## Sr2HfRuO6 (space group I4/m), +1% isotropic strain within the (001) plane
MACE-MPA-0 (machine-learned potential) results
cell volume per atom: 13 Å³/atom

## Al4NPAs2 (space group I-4)
PBE+D4 results
ΔHf: -0.6 eV/atom

## 4H-carborundum (space group P6_3mc)
PET-OMAD-S (machine-learned potential) results
energy relative to the P3m1 phase: -206.5 meV per atom

## RbLaGe2O6 (space group P4/mmm)
MACE-MPA-0 (machine-learned potential) results
Hill-averaged shear modulus GH: 106.6 GPa
Young's modulus (Voigt–Reuss–Hill average): 261.9 GPa
elastic stiffness constant C11: 265.9 GPa
elastic stiffness constant C12: 106.0 GPa
elastic stiffness constant C13: 112.7 GPa
elastic stiffness constant C33: 253.5 GPa

## In2AlN3 (space group I-4m2)
MACE-MPA-0 (machine-learned potential) results
compression modulus: 137 GPa

## MnNiP (space group P-62m), -3.6% biaxial strain in the (0001) plane
SevenNet-0 (machine-learned potential) results
strain energy per atom: 27.48 meV per atom
average of the two in-plane principal stresses (tension taken as positive): -11.56 GPa

## InCu7O4 (space group C2/m), ε_[001] = +0.5%, uniaxial
DFT (PBE) results
average electron effective mass: 0.21 m_0

## FeMo7 (space group Im-3m)
DFT (PBEsol) results
magnetic moment: 0.2 Bohr magnetons per atom

## MgZnO2 (space group Pmn2_1), uniaxial [010] strain of +3%, laterally clamped
HSE06@PBE results
theoretical Eg (direct): 3.336 eV
lab value: MgZnO2 (alloy, P63mc): band gap = 4.5 eV (film)

## caesium tetrachloropalladate(II) (space group P4/mmm)
DFT (PBE) results
cell volume per atom: 39 Å³/atom
lab value: volume = 36.76 Å³/atom (diffraction)

## dipalladium silicide (space group Pnma)
WC results
density of states N(E) averaged over approximately EF ± 0.4 eV: 0.196 states/eV per atom

## CdBe2Ge2 (space group P4/nmm)
SCAN results
theoretical band-gap energy: 0.0 eV

## Li2VNbO6 (space group R-3)
r2SCAN meta-GGA results
remark: doubtful
mh* (harmonic average over directions): 0.847 m_0

## PbTi2SnO6 (space group P4/mmm)
DFT (PBEsol) results
theoretical band-gap energy: 1.2 eV

## Mn3CuAu2Sn2 (space group Amm2), ε_[100] = -1%, uniaxial
vdW-DF-C09 results
magnetic moment: 1.2 Bohr magnetons per atom

## Cd4Se3Te (space group Pmm2)
PBE0 results
theoretical band-gap energy: 1.8 eV

## TlFeO3 (space group R-3c), -3% isotropic strain within the (10-10) plane
DFT (PBE) results
magnetic moment: 0.6 Bohr magnetons per atom

## GaAlBP3 (space group Cm)
rev-vdW-DF2 results
average distance from the P site to its first coordination shell: 2.187 Å

## MoTaNbC3 (space group P3m1)
TPSS results
density of states N(E) averaged over approximately EF ± 0.2 eV: 0.469 states/eV per atom

## LaRu2Zn (space group P6_3/mmc)
MACE-MPA-0 (machine-learned potential) results
minimum optical phonon frequency ω_min at the Γ point (imaginary modes negative): 28.34 cm^-1

## InCuP2O6 (space group C2)
PBE+D3(BJ) results
average electron effective mass: 0.87 m_0

## W2O3Te3 (space group Cmmm)
DFT (PBEsol) results
ΔHf: -0.8 eV/atom

## Sc2In3AlN6 (space group Amm2)
r2SCAN meta-GGA results
theoretical band-gap energy: 1.7 eV

## chalcopyrite silver aluminium telluride
DFT (PBE) results
cell volume per atom: 31 Å³/atom
lab value: volume = 29.31 Å³/atom (diffraction)

## CoNiSi4 (space group P4/mmm), at 1.5 GPa
DFT-LDA results
remark: without LO-TO splitting
highest-frequency Γ mode without LO–TO splitting: 448 cm^-1

## AlSc2N3 (space group P-3m1)
DFT (PBEsol) results
cell volume per atom: 10 Å³/atom

## NbWMoSi6 (space group Imm2), pressure: 2 GPa
r2SCAN meta-GGA results
maximum distance from Nb to its first-shell neighbors: 2.657 Å
volumetric change: -0.939 %

## TaNbO4 (space group Cmmm)
DFT-LDA results
cell volume per atom: 11 Å³/atom

## SrAl2TiO6 (space group P4/mmm)
r2SCAN meta-GGA results
cell volume per atom: 10 Å³/atom

## antimony tritelluride (space group R-3m), pressure: 8 GPa
PET-MAD-S 1.6+D3(BJ) (machine-learned potential) results
minimum optical phonon frequency ω_min at the Γ point (imaginary modes negative): 68.03 cm^-1

## MgCdZn2S4 (space group P3m1), -1% uniaxial strain along [0001]
PBE0@PBE results
theoretical Eg (direct): 3.350 eV

## SnWO5 (space group Pm)
DFT (PBE) results
average distance from the Sn site to its 5 nearest neighbors: 2.060 Å